Calculations on Mg$_{2}$SSe (space group P-4m2) with GGA-PBEsol yield a minimum optical phonon frequency ω$_{min}$ at the Γ point (imaginary modes negative) of 96.47 cm^-1, a mean clamped-ion dielectric constant of 4.436, a n$_{∞}$ (orientational average) of 2.106 and a birefringence n$_{∥}$ − n$_{⊥}$ relative to the optic axis of 0.002.
With GGA-PBE, we obtain for NbN (space group P6$_{3}$mc) a formation energy from the elements of -0.75 eV/atom. In the lab, NbN (phase not stated) shows a formation enthalpy of -237.7 kJ/mol (298 K).
Calculations on SnGeSi$_{8}$ (space group R3m) with HSE yield a calculated band gap E$_{g}$ of 0.57 eV.
With GGA-PBEsol, we obtain for In$_{2}$GaSb$_{3}$ (space group P3m1) (+4.5% biaxial strain in the (10-10) plane) a lattice parameter c of 11.58 angstrom, a volumetric mass density of 5.336 g/cc, an average nearest-neighbour interatomic distance of 2.774 angstrom, a smallest first-neighbour distance of antimony of 2.724 angstrom, a longest Sb bond length in the first coordination shell of 2.909 angstrom and a perpendicular strain ε$_{⊥}$ along the (10-10) normal of -3.256 %.
Calculations on Bi$_{2}$O$_{2}$Se (space group I4/mmm) (+1.5% uniaxial strain along [001]) with PBE+D3(BJ) (remark: without LO-TO splitting) yield a highest phonon wavenumber at q = 0 (without LO–TO splitting) of 442 cm^-1.
With GGA-PBEsol, we obtain for Cd$_{3}$Se$_{2}$Te (space group Cmc2$_{1}$) (-3.6% uniaxial strain along [100], other dimensions held) a minimum optical phonon frequency ω$_{min}$ at the Γ point (imaginary modes negative) of 26.25 cm^-1.
With PET-MAD-S 1.6 (machine-learned potential), we obtain for YAl$_{3}$N$_{4}$ (space group Cm) a mean atomic volume of 12.2 Å^3/atom.
With HSE06@PBE, we obtain for Li2TaNbO6 (space group R-3) (-1.5% biaxial strain in the (0001) plane) a calculated minimum direct energy gap of 5.009 eV.
With PBE+U, we obtain for NaV$_{4}$Cr$_{3}$O$_{12}$ (space group P1) a calculated gap between occupied and unoccupied bands at the sampled k-points (may overestimate the band gap, reported as 0 below 0.1 eV) of 0.36 eV.
Calculations on zinc-blende ZnSe (space group F-43m) with r²SCAN yield a mean atomic volume of 22.6 Å^3/atom. Experimentally, ZnSe (F-43m) has a volume of 22.55 Å³/atom (diffraction).
Calculations on TiW$_{2}$NbSi$_{4}$ (space group Pmm2) (+2% uniaxial strain along [010]) with r²SCAN yield a mean atomic volume of 15.0 Å^3/atom.
With WC, we obtain for B2 YAu (space group Pm-3m) a density of states within about 0.2 eV of the Fermi energy of 0.606 states/eV per atom, an average Fermi velocity of 6.109 10⁵ m/s, an intraband plasma frequency ω$_{p}$ (isotropic average) of 5.398 eV and a bulk resistivity × MFP, directional mean of 11.74 10⁻¹⁶ Ω m².
Calculations on TaFe$_{3}$ (space group Fm-3m) with MACE-MPA-0 (machine-learned potential) yield a formation energy from the elements of -0.08 eV/atom.
With WC, we obtain for B2 NiAl (space group Pm-3m) a density of states within about 0.2 eV of the Fermi energy of 0.420 states/eV per atom and an average Fermi velocity of 7.319 10⁵ m/s.
With r²SCAN, we obtain for Al (space group Im-3m) a density of states within about 0.2 eV of the Fermi energy of 0.389 states/eV per atom and an energy relative to fcc of 115.7 meV atom⁻¹.
With rev-vdW-DF2, we obtain for ZnGe$_{2}$SnTe$_{5}$ (space group P3m1) a density of states within about 0.2 eV of the Fermi energy of 0.530 states/eV per atom.
With GGA-PBE, we obtain for fcc Fe (space group Fm-3m) (remark: not the ground state) a C$_{12}$ of 148.6 GPa, a C$_{44}$ of 184.8 GPa, a max. atomic spin moment m$_{s}$ of 1.000 Bohr magnetons, a Hill-averaged Poisson ratio of 0.227, a polycrystalline P-wave velocity of 6.740 km/s and a polycrystalline transverse sound velocity of 4.006 km/s. Experiment gives Fe (Fm-3m) a C12 of 122 GPa (fcc, 1428 K), a C44 of 77 GPa (fcc, 1428 K) and an ordered moment of 0.7 μB (γ (fcc), for Fe, approximate, metastable γ-Fe at low temperature). Experiment gives Fe (Im-3m) a longitudinal speed of sound of 5.85 km/s (polycrystal, 293 K) and a transverse speed of sound of 3.224 km/s (293 K, soft iron). Experiment gives Fe (α, bcc, Im-3m) a Poisson's ratio of 0.29.
With GGA-PBEsol, we obtain for Cu$_{4}$BiAs$_{3}$S$_{4}$ (space group Pm) (+0.8% biaxial strain in the (001) plane) a mean atomic volume of 20.2 Å^3/atom.
With GW (G₀W₀@LDA), we obtain for Na$_{3}$Cl$_{2}$I (space group P-3m1) a calculated minimum direct energy gap of 5.006 eV.
Calculations on CrNiAs (space group P-62m) (-0.75% uniaxial strain along [11-20]) with LDA yield a density of states within about 0.2 eV of the Fermi energy of 0.937 states/eV per atom, a spin polarization near E$_{F}$ of -16.06 %, a max. atomic spin moment m$_{s}$ of 1.252 Bohr magnetons, a strain energy per atom of 0.458 meV atom⁻¹ and a σ (uniaxial, tension positive) of -1.604 GPa. In the lab, unstrained CrNiAs (P-62m) shows an ordered moment of 1.25 μB (powder, for Cr, neutron diffraction).
With GGA-PBEsol, we obtain for PtFe$_{3}$ (space group P4/mmm) a minimum optical phonon frequency ω$_{min}$ at the Γ point (imaginary modes negative) of 138.3 cm^-1.
With GGA-PBE, we obtain for Cr$_{2}$Pt$_{3}$P$_{2}$ (space group C2/c) a formation energy from the elements of -0.32 eV/atom.
Calculations on MoGeSi (space group I4mm) with r2SCAN+rVV10 yield a density of states within about 0.2 eV of the Fermi energy of 0.085 states/eV per atom.
With GGA-PBEsol, we obtain for Ru4GeSi3 (space group R3) (remark: without LO-TO splitting) a highest phonon wavenumber at q = 0 (without LO–TO splitting) of 437 cm^-1.